DFT results

[MACE-MPA-0+D3(BJ) (machine-learned potential)] β-Y2Si2O7 (C2/m): volume = 13.2 A^3/atom [experiment: volume 12.91 Å³/atom (100 K, diffraction)]
[PW91] WTe2, sheet, +0.8% uniaxial strain in its plane, at right angles to a shortest lattice vector: E(ε) − E(0) = 0.593 meV atom⁻¹, uniaxial stress (tension positive) = 0.659 N/m
[PBEsol] YCl3 (P63/m), at 1 GPa: conduction-band effective mass = 1.06 m0
[rSCAN] ordered Sn₀.₇₅Si₀.₂₅O₂ (Immm), ε_biax = +0.75% in the (001) plane: conduction-band effective mass = 0.24 m0
[PBE] TbAs (I4/mmm), on the lattice of TbP: magnetization M = 0.00 μB per atom
[r²SCAN] Cu₂AgIn (F4̄3m): volume = 15.5 A^3/atom
[LDA] CaSnTi₂O₆ (P4/mmm): direction-averaged hole mass mh (harmonic mean) = 0.809 m0
[PBE] anatase (TiO₂), external pressure of 9 GPa: conduction-band effective mass = 0.54 m0 [experiment: TiO2 (anatase, I41/amd) at ambient pressure: electron mass 1 m_e (smallest effective mass, slightly oxygen-deficient)]